First-principles data

| Crystal | Symmetry | System | experiment | Functional | Remark | Result |
|---|---|---|---|---|---|---|
| trigonal AlInN2 | P3m1 | - | Al0.5In0.5N (alloy, wurtzite, P63mc): optical gap 2.56 eV (film, sputtered on sapphire, degenerate n-type 10^20-10^21 cm-3, Burstein-Moss shifted) | PBEsol+D3 | - | computed electronic band gap 0.94 eV |
| monoclinic Mo2WS6 | Cm | sheet, 1 layer | - | DFT-LDA | - | E_vac − E_CBM 4.37 eV |
| MgO | Fm-3m | (110) surface, 10.5 Å film | MgO (Fm-3m): mean surface energy 1 J/m² (298 K) | GGA-PBE | - | surface formation energy 2.14 J/m2 |
| trigonal ZrSeTe | P3m1 | sheet, 5 layers | - | r²SCAN | doubtful | WF 4.98 eV |
| δ-TiN | - | - | bulk modulus 318 GPa (rock-salt) | GFN1-xTB (tight binding) | - | bulk modulus B 237 GPa |
| orthorhombic Zn3MgTe4 | Amm2 | under -0.75% of biaxial strain in the (001) plane | unstrained Zn3MgTe4 (alloy, F-43m): band gap 2.4 eV (UV-vis-NIR transmittance) | r²SCAN | - | computed largest energy gap near the Fermi level 1.859 eV; computed occupied-unoccupied gap 1.859 eV |
| monoclinic In2ZnTeSe3 | Cm | - | - | PBE+D3(BJ) | - | computed electronic band gap 0.63 eV |
| tetragonal SnCu2CaSe4 | I-4 | Ni dopant on a Cu site (site 1 of 2), 1 in 8 | - | GGA-PBEsol | - | net spin magnetisation per cell 1.076 μB; largest on-site spin moment 0.672 μB |
| Ti | P6/mmm | (11-20) surface, 6.9 Å film | - | r²SCAN | - | density of electronic states g(E) within roughly 0.2 eV on either side of the Fermi level 1.860 states/eV per atom |
| rhombohedral RuLaSr2O6 | R-3 | neutral O vacancy, 30-atom cell | - | GGA-PBEsol | not the ground state | net spin magnetisation per cell 5 μB; largest on-site spin moment 1.208 μB |
| NiAs-type ZrTe | - | (11-20) surface, 3.7 Å film | - | GGA-PBEsol | - | WF 3.92 eV |
| orthorhombic NiPdGeSi | Pmm2 | Cu dopant on a Ni site, 12.5% Cu | - | GGA-PBEsol | - | a-axis length 3.294 Å; b lattice parameter 3.294 Å; c-axis lattice parameter 4.976 Å; average bond length at the dopant site (10 nearest neighbors) 2.645 Å; change in cell volume per atom 0.626 % |
| monoclinic Al2Zn3Pt3 | Pm | - | - | r²SCAN | - | a-axis length 5.325 Å; b lattice parameter 4.075 Å; c-axis lattice parameter 5.336 Å |
| monoclinic VHfS4 | P2/m | sheet, 2 layers | - | PBE+D3(BJ) | - | mean nearest-neighbor separation 2.414 Å; thickness t measured between outermost atomic centres 8.612 Å; average interlayer distance d 5.620 Å |
| tetragonal AlNiCoFe | P4mm | - | - | GGA-PBEsol | - | ΔHf -0.28 eV atom⁻¹ |
| monoclinic V2Mn2O7 | C2/m | neutral Mn vacancy, 33-atom cell | - | LDA+U | - | net spin magnetisation per cell 23 μB; largest on-site spin moment 4.350 μB |
| rhombohedral TaTiC2 | R-3m | (11-20) surface, 9.3 Å film | - | GGA-PBEsol | - | WF 4.07 eV |
| pyrochlore Ta2Cd2O7 | - | neutral O vacancy (4-fold site), 44-atom cell, from the pure elements | - | MACE-MPA-0 (machine-learned potential) | - | defect formation energy 4.15 eV |
| trigonal HgCdTe2 | P3m1 | (11-20) surface, 11.5 Å film | - | r²SCAN | - | IP 5.38 eV |
| monoclinic PtSnS2Se2 | P2/m | sheet, 1 layer | - | HSE06@PBE | - | IP 6.55 eV |
| rhombohedral Al2InYO6 | R3 | - | - | GGA-PBEsol | - | crystallographic density Dx 5.385 g/cc; mean nearest-neighbor separation 1.981 Å; avg. distance from In to its 6 NNs 2.176 Å; avg. distance from Y to its 6 NNs 2.271 Å |
| monoclinic As4P3I3 | Cm | - | - | PBE+D3(BJ) | without LO-TO splitting | highest optical phonon frequency at Γ 354 cm^-1 |
| tetragonal VSb2 | I4/mcm | (101) surface, 8.4 Å film | - | r²SCAN | doubtful: it includes the strain energy of another functional's geometry | surface formation energy 0.70 J/m2 |
| orthorhombic MoGeSi | Cmmm | (100) surface, 4.6 Å film | - | PET-MAD-S 1.6 (machine-learned potential) | - | surface formation energy 1.86 J/m2 |
| MoSiC2 | R3m | - | - | MACE-MPA-0 (machine-learned potential) | - | Hill shear modulus 83.46 GPa; Hill Young's modulus EH 214.2 GPa; elastic modulus C11 291.0 GPa; elastic modulus C12 76.96 GPa; elastic modulus C13 113.1 GPa; elastic modulus C33 297.2 GPa |
| La2Cl3I3 | Amm2 | neutral O interstitial, 24-atom cell | - | HSE | - | computed largest energy gap near the Fermi level 2.765 eV; computed occupied-unoccupied gap 2.765 eV |
| rhombohedral PbSnC2Si12 | R3m | - | - | SevenNet-l3i5 (machine-learned potential) | - | average volume per atom 19.5 Å³/atom |
| triclinic VTiHf2O8 | P1 | neutral O vacancy (next to 2 Hf and 1 V), 36-atom cell | - | r²SCAN+D3(BJ) | - | net spin magnetisation per cell 3 μB; largest on-site spin moment 1.092 μB |
| AlIn2Se3 | - | sheet | - | PBE+D3 | - | computed electronic band gap 2.12 eV |
| trigonal GaInP2 | P3m1 | - | GaInP2 (phase not stated): band gap 1.86 eV (lattice-matched to GaAs; varies with ordering) | PBEsol+D3 | - | computed electronic band gap 0.60 eV |
| tetragonal GeO2 | - | (001) surface, 5.8 Å film | - | PBE+D3(BJ) | - | IP 8.06 eV |
| orthorhombic Al3Zr | Fmmm | - | - | r²SCAN | - | density of electronic states g(E) within roughly 0.4 eV on either side of the Fermi level 0.264 states/eV per atom |